Simulation summary

TiFe, (110) thin film, ~8 Å thick, outermost Fe replaced by Ru by GGA-PBEsol => WF 4.8 eV
AuCuSb2 (P-3m1), (10-10) surface plane, 11.3 Å thin film by GGA-PBE => WF 4.3 eV
tetragonal MoO2, (100) surface plane, 4.7 Å thin film by GGA-PBE => WF 4.4 eV; vs experiment: MoO2 (monoclinic distorted rutile, P21/c): work function = 5.15 eV (VLEED)
HfZrS3Te (Cm), nanosheet, 1 ML by LDA (remark: doubtful) => WF 5.3 eV
PtPdTe4 (P2_1/c), (001) surface plane, 9.9 Å thin film by GGA-PBEsol => WF 4.5 eV
1T-TiSe2, nanosheet, 2 layers thick by rSCAN (remark: doubtful) => WF 5.5 eV
Mo3Sn (P6_3/mmc), (0001) surface plane, 7.0 Å thin film by GGA-PBEsol => WF 4.6 eV
VSb2 (I4/mcm), (101) surface, 4.2 Å film by LDA => WF 4.5 eV
Ti2CrSi6 (C222), (001) surface, 6.4 Å film by GGA-PBEsol (remark: doubtful) => WF 3.4 eV
L10 CoPt (P4/mmm), (110) surface plane, 9.4 Å thin film by GGA-PBE => WF 5.1 eV
HfNiSi2 (Pmn21), (100) surface, 7.7 Å film by vdW-DF => WF 4.0 eV
CrF2 (P2_1/c), (010) surface plane, 9.3 Å thin film by GGA-PBEsol => WF 4.3 eV